r²SCAN gives Se substituting for O in rutile GeO2 in P42/mnm (1 in 32) a substitution energy E_sub of 7.26 eV.
PBEsol+DMFT gives Co₃BSn in Pm-3m, cubic a largest long-lived d-shell local moment in the paramagnetic state of 0.218 μB, an instantaneous d-shell moment (maximum over sites) of 1.399 μB and a quasiparticle mass enhancement factor m*/m_b of 1.578.
HSEsol gives a sheet of Sn₂PtSe₆ in P-31m, trigonal (thickness of 2 layers) an ionization energy of 6.49 eV.
GGA-PBEsol predicts that the v_P× defect (site 2 of 2) in In₆NP₂As₃ in P1, triclinic (24-atom supercell, elemental reference states) has a defect formation enthalpy ΔH_f of 2.00 eV.
MS0 gives the Hf_Zr× defect (site 2 of 2) in HfZr₂TaSe₈ in P2/m, monoclinic (24-atom supercell, elemental reference states) (remark: doubtful: it includes the strain energy of another functional's geometry) a defect formation enthalpy ΔH_f of 0.17 eV.
HSE gives N substituting for O (site 2 of 3) in NaLi2AsO4 in Pmn21 (1 in 16) a calculated max. energy gap near E_F of 2.867 eV, a calculated HOMO-LUMO energy gap ΔE_HL of 2.867 eV, a total spin moment m_s of the cell of 1 μB and a max. atomic spin moment m_s of 0.634 μB.
GGA-PBEsol predicts that the Zn_Mo defect in A15 Mo₃Ge (substitution level 1/24) has an electronic density of states near the Fermi level (within about 0.4 eV) of 0.521 states/eV per atom.
r2SCAN+rVV10 predicts that Cu substituting for Pt in LaPt4Zn in F-43m (1 in 16) has a substitution energy E_sub of 0.47 eV.
HSE12 gives BaMgF₄ in Cmc2₁, orthorhombic a calculated energy band gap of 9.76 eV. When it is measured, the optical gap is 9.5 eV (absorption onset from transmission and excitation spectra).
WC predicts that BaMgCuAs₂(100) surface in I-4m2, tetragonal (8.4 Å slab) (remark: doubtful: it includes the strain energy of another functional's geometry) has a surface energy of 0.86 J m-2.
r2SCAN+D3(BJ) gives a sheet of In₂Ga₄Te₃Se₃ in Cm, monoclinic (1L nanosheet) an avg. NN distance r_NN of 2.551 Å, a separation of the outermost nuclei along the surface normal of 5.466 Å, a lattice parameter a of 4.001 Å and a lattice parameter b of 23.24 Å.
GGA-PBEsol gives GdY₂Ag₃In₃ in Amm2, orthorhombic a density of 8.189 g/cm³, an avg. NN distance r_NN of 2.910 Å, a lattice parameter a of 4.008 Å, a lattice parameter b of 13.26 Å, a lattice constant c of 7.653 Å and a Gd–neighbour distance averaged over the 11 closest atoms of 3.227 Å.